Cr2MoO8 [Cm] by r²SCAN+U+rVV10 => volume 13 Å³/atom
V2IrPd5 [Amm2] by DFT (r2SCAN) => volume 14 Å³/atom
W2OsB2 [Pnnm] by DFT (r2SCAN) => volume 11 Å³/atom
NiCu4Zn [C2/m] by DFT (r2SCAN) => volume 12 Å³/atom
Ba2YF7 [P21/c] by DFT (r2SCAN) => volume 17 Å³/atom
NaCu3F8 [P-1] by DFT (r2SCAN) => volume 12 Å³/atom
Mg8RhIr2 [Immm] by DFT (r2SCAN) => volume 18 Å³/atom
La3Au3Si2 [Cmcm] by DFT (r2SCAN) => volume 25 Å³/atom
CaLaGa3 [Cmcm] by DFT (r2SCAN) => volume 25 Å³/atom
NbNi2Al5 [I4/mmm] by DFT (r2SCAN) => volume 14 Å³/atom
Ca(N3)2·2H2O [P21/c] by r²SCAN+rVV10 => volume 10 Å³/atom; vs expt.: volume = 10.31 Å³/atom (diffraction)
BaCu2(PO4)2·H2O [P212121] by DFT (r2SCAN) => volume 12 Å³/atom; vs expt.: volume = 11.44 Å³/atom (293 K, diffraction)